Simulation summary

When MnVO(PO4) (space group C2/c) is calculated with r2SCAN, the formation energy from the elements is -2.43 eV atom⁻¹.
When the La4Ti3O9S3 (001) surface (space group P4/nmm) (against: water) is calculated with band alignment (HSE06, as a correction to r2SCAN), the HSE06 driving force for photocatalytic H₂ evolution at pH 7 is -0.42 eV, the band-edge overpotential for oxygen evolution χ(O₂) at pH 7 (HSE06) is 1.27 eV and the lower of the HSE06 driving forces for hydrogen and oxygen evolution at pH 7 is -0.42 eV.
When LiAuBr4 (space group P-42c) is calculated with HSE06, the cell volume per atom is 32.5 Å³ per atom.
We ran the RPA on formation and cohesion (on PBEsol's orbitals) on Sc2RhAl3 (space group R-3m) and found that its ΔE_f^RPA is -0.73 eV atom⁻¹ and its RPA cohesive energy is 4.45 eV atom⁻¹.
Experiment gives CsCu2I3 (Cmcm) a density of 5.01 g/cm³ (single crystal). We ran r2SCAN+rVV10 on CsCu2I3 (space group Cmcm) and found that its ρ is 5.19 g/cc, its E_hull (compound itself excluded from the hull) is 4 meV/atom and its cohesion energy is 2.96 eV atom⁻¹.
When ThCo2Si2 (space group I4/mmm) is calculated with r2SCAN, the maximum local magnetic moment is 0.82 Bohr magnetons, the magnetization is 0.22 T, the absolute value of the spin polarization at E_F is 12 % and the energy gain of the FM state over the most stable alternative spin configuration is 7 meV per magnetic atom.
We ran PBE on Cu5Al2B3S10 (space group C222) and found that its formation energy from the elements is -0.52 eV atom⁻¹.
When KAgPtBr6 (space group R3) is calculated with r2SCAN+rVV10, the cell volume per atom is 27.7 Å³ per atom.
When Fe2Mo3N6 (space group Cm) is calculated with r2SCAN, the formation energy from the elements is -0.25 eV atom⁻¹.
We ran PBE on BaBi2O6 (space group P-31m) and found that its formation energy from the elements is -1.36 eV atom⁻¹.
We ran r2SCAN on Sm2MnCrO6 (space group P21/c) and found that its current spin polarization along the optimal direction is 0.0 %, its maximum altermagnetic spin splitting is 0.00 eV, its average altermagnetic (AM) splitting of opposite-spin bands is 0.000 eV and its stabilization energy of the best altermagnetic state over the best non-altermagnetic state is -3.1 meV per magnetic atom.
When CoPdCl4 (space group P2/m) is calculated with r2SCAN+U, the maximum local magnetic moment is 2.68 Bohr magnetons, the magnetization is 0.00 T and the energy gain of the FM state over the most stable alternative spin configuration is -2 meV per magnetic atom.
We ran optB86b-vdW on PbBiO2F (space group P4/nmm) and found that its formation energy from the elements is -1.55 eV atom⁻¹.
We ran PBE on TmPd5In3 (space group P3m1) and found that its cell volume per atom is 18.2 Å³ per atom.
As measured, SrTcO3 (Pm-3m) has a Néel temperature of 1023 K. When cubic perovskite SrTcO3 is calculated with r2SCAN linear response, Monte Carlo, the AFM transition temperature T_N from linear-response J_ij is 914 K.
We ran HSE06 on Tl2PbTe2 (space group R3m) and found that its calculated minimum direct band gap is 0.68 eV.
When PbSb2Te4 (space group R-3m) is calculated with rev-vdW-DF2, the cell volume per atom is 33.0 Å³ per atom.
When Tl4Mn3Cl12 (space group I4/mmm) is calculated with r2SCAN, the ρ is 4.78 g/cc, the E_hull (compound itself excluded from the hull) is 6 meV/atom and the cohesion energy is 3.13 eV atom⁻¹.
We ran r2SCAN+rVV10 on Gd2Mn7Bi9 (space group P-3m1) and found that its ρ is 9.30 g/cc, its E_hull (compound itself excluded from the hull) is 35 meV/atom, its cohesion energy is 3.35 eV atom⁻¹ and its D(E_F) is 0.31 per eV per atom.
When CuZnFe4O8 (space group Cm) is calculated with r2SCAN+U, the ρ is 5.31 g/cc and the E_hull (compound itself excluded from the hull) is 55 meV/atom.
When Nd3Fe2Ni9B4 (space group P6/mmm) is calculated with r2SCAN, the cell volume per atom is 12.5 Å³ per atom.
Measurements on CuCrO2 (R-3m) find a smallest direct gap of 3.24 eV (powder, 295 K, diffuse reflectance). When CuCrO2 (space group R-3m) is calculated with PBE, the calculated minimum direct band gap is 1.57 eV.
When NiMnF6 (space group R-3) is calculated with r2SCAN, the energy of antiparallel relative to parallel spins with identical cell and atomic positions is 4.4 meV per magnetic atom, the change in the magnetic energy difference (antiparallel minus parallel) per 1% volume increase is 1.34 meV per magnetic atom, the volume change on going from antiparallel to parallel spin order is 1.26 %, the moment magnitude with parallel spin alignment relative to that with antiparallel alignment is 1.01, the magnitude of the change in the energy difference between parallel and antiparallel spin configurations on 1% volume expansion is 1.34 meV per magnetic atom and the magnitude of the volume change needed to make the two magnetic orders degenerate is 0.7 %.
When LiSr3BeAs3 (space group P21/m) is calculated with r2SCAN+rVV10, the calculated bandgap energy is 1.13 eV.
When K2Tl4(CO3)3 (space group Cm) is calculated with r2SCAN, the cell volume per atom is 18.8 Å³ per atom.
When RbCrI3 (space group C2/c) is calculated with r2SCAN+rVV10, the magnetic moment per atom is 0.00 Bohr magnetons per atom.
When HfTiSi (space group P-62m) is calculated with PBE, the calculated bandgap energy is 0.00 eV.
When FLiBe (space group Fd-3m) is calculated with r2SCAN, the shear elastic modulus is 56.6 GPa and the elastic modulus is 140 GPa.
We ran r2SCAN on BaCuAs (space group P-6m2) and found that its cell volume per atom is 25.1 Å³ per atom.
When Na3PbCr3O8 (space group R-3m) is calculated with r2SCAN+U, the formation energy from the elements is -1.96 eV atom⁻¹.
We ran HSE06 on YAlTeO6 (space group P312) and found that its calculated minimum direct band gap is 5.97 eV, its ρ is 5.31 g/cc and its E_hull (compound itself excluded from the hull) is -22 meV/atom.
We ran G0W0 from HSE06 on Ca3AsBr3 (space group Pm-3m) and found that its smallest direct quasiparticle gap from G0W0 on top of HSE06 is 3.72 eV and its excess of the smallest direct quasiparticle bandgap over the fundamental one in one-shot GW from HSE06 is 0.00 eV.